[r²SCAN with independent particles and G0W0's gap] cubic diamond (carbon), on the r2SCAN structure: high-frequency dielectric constant ε∞ = 5.11 [lab value: electronic permittivity = 5.5 (diamond)]
[GGA-PBEsol] gadolinium lithium fluoride in I41/a, No. 88: high-frequency dielectric constant ε∞ = 2.47
[r²SCAN with independent particles and HSE06's gap] perovskite gadolinium scandate, on the r2SCAN structure: high-frequency dielectric constant ε∞ = 4.08
[revPBE+D3] chalcopyrite copper gallium disulfide in I-42d, No. 122: high-frequency dielectric constant ε∞ = 8.25 [lab value: electronic permittivity = 6.15 (298 K)]
[r2SCAN meta-GGA] dilithium tetraborate in I41cd, No. 110, on the r2SCAN+D4 structure: high-frequency dielectric constant ε∞ = 2.54
[r²SCAN with independent particles and HSE06's gap] zincblende aluminum arsenide in F-43m, No. 216, on the r2SCAN structure: high-frequency dielectric constant ε∞ = 8.08 [lab value: electronic permittivity = 8.16 (zincblende)]
[r2SCAN meta-GGA] diopside (calcium magnesium metasilicate): high-frequency dielectric constant ε∞ = 2.85
[r²SCAN+rVV10 with independent particles and G0W0's gap] rock-salt BaSe in Fm-3m, on the r2SCAN+rVV10 structure: high-frequency dielectric constant ε∞ = 4.39 [lab value: electronic permittivity = 4.97 (rock-salt)]
[RPBE] TbFeO3 in Pnma: high-frequency dielectric constant ε∞ = 9.85 [lab value: electronic permittivity = 4.82 (orthorhombic perovskite, single crystal, along a, 300 K, infrared reflectivity fit)]
[revPBE+D3] CdCl2-type nickel diiodide in R-3m, No. 166 (remark: D3 may have made this false): high-frequency dielectric constant ε∞ = 13.6
[GGA-PBEsol] lithium barium fluoride in Pm-3m, No. 221: high-frequency dielectric constant ε∞ = 2.69
[GGA-PBEsol] B2 cesium iodide: high-frequency dielectric constant ε∞ = 3.50 [lab value: electronic permittivity = 3.03 (CsCl type)]
[B3LYP] wurtzite cadmium selenide: high-frequency dielectric constant ε∞ = 6.28 [lab value: electronic permittivity = 6.1 (wurtzite, averaged)]
[r²SCANh] potassium trimolybdate in C2/c, No. 15: high-frequency dielectric constant ε∞ = 3.04
[r2SCAN meta-GGA] alpha-Bi2O2(SeO3) in Aem2, on the r2SCAN+rVV10 structure: high-frequency dielectric constant ε∞ = 4.78
[PBE0] perovskite samarium scandate: high-frequency dielectric constant ε∞ = 4.17
[r²SCAN with independent particles and HSE06's gap] monoclinic gallia, on the r2SCAN structure: high-frequency dielectric constant ε∞ = 3.47 [lab value: electronic permittivity = 3.7 (square of refractive index)]
[GGA-PBEsol] defect stannite HgIn2Te4, on the r2SCAN+rVV10 structure (remark: on the structure from r²SCAN+rVV10): high-frequency dielectric constant ε∞ = 12.0 [lab value: electronic permittivity = 8.53 (defect stannite, single crystal, along c, 300 K, infrared reflectivity)]
[r2SCAN meta-GGA] InNbO6Sr2 in P21/c, No. 14: high-frequency dielectric constant ε∞ = 4.33
[RPBE] α-SnS in Pnma: high-frequency dielectric constant ε∞ = 9.09 [lab value: electronic permittivity = 14 (single crystal, along c, 300 K, oscillator fit to polarised far-infrared reflectivity)]
[GGA-PBEsol] barium tetratitanate in Pmmn, No. 59: high-frequency dielectric constant ε∞ = 5.76
[HSE06 hybrid DFT] ferroelectric LN: high-frequency dielectric constant ε∞ = 4.53 [lab value: electronic permittivity = 4.5 (single crystal, at 1060 nm, square of refractive index at 1.06 um)]
[HSE06 hybrid DFT] cubic double perovskite Ba2O6TaYb: high-frequency dielectric constant ε∞ = 4.11
[revPBE] chalcocyanite (copper sulphate) (remark: it relaxed far from the starting structure): high-frequency dielectric constant ε∞ = 6.59